Q: What does DFT-PBEsol give for Mg3CdS3Te (P3m1, No. 156)?
A: The B0 is 51 GPa.

Task: estimate the rev-vdW-DF2 result for HfSSe (P3m1, No. 156).
Answer: B0 36 GPa

Task: estimate the DFT-PBE result for SnSi4C5 (I-4m2, No. 119).
Answer: B0 192 GPa

Q: What does PET-OMAD-S (machine-learned potential) give for Ga5PAs2Sb2 (R3m)?
A: The B0 is 58 GPa.

Q: What does MACE-MPA-0 (machine-learned potential) give for Cu3AgRh2 (Pm, No. 6)?
A: The B0 is 148 GPa.

Task: estimate the PET-OMat-S (machine-learned potential) result for ZrHf3CN3 (R3m, No. 160).
Answer: B0 238 GPa

Q: What does DFT-PBE give for KAgSiF6 (F-43m)?
A: The B0 is 39 GPa.

Task: estimate the DFT-PBE result for SnLi2Mn (Fm-3m, No. 225).
Answer: B0 40 GPa

Q: What does DFT-PBEsol give for TaTiSi2 (P4/mmm, No. 123)?
A: The B0 is 147 GPa.

Task: estimate the DFT (LDA) result for ZrSSe (P3m1).
Answer: B0 40 GPa

Q: What does SevenNet-l3i5 (machine-learned potential) give for HfZrPb2O6 (R3m, No. 160)?
A: The B0 is 119 GPa.

Q: What does DFT-PBEsol give for ZnMg5Se6 (Cmmm, No. 65)?
A: The B0 is 68 GPa.

Task: estimate the MACE-MPA-0 (machine-learned potential) result for niobium(III) nitride (I41md, No. 109).
Answer: B0 355 GPa
In the lab, NbN (hexagonal epsilon-NbN, P63/mmc) shows a bulk modulus of 373.3 GPa (ceramic, 300 K, ultrasonic interferometry).

Task: estimate the CHGNet 0.3.0 (machine-learned potential) result for hexagonal diamond elemental silicon.
Answer: B0 84 GPa
Experiment gives Si (diamond, Fd-3m) a bulk modulus of 98 GPa.

Task: estimate the SevenNet-0 (machine-learned potential) result for MnPtNi2 (Pmm2).
Answer: B0 145 GPa

Q: What does DFT-r2SCAN give for B2 AgSc?
A: The B0 is 89 GPa.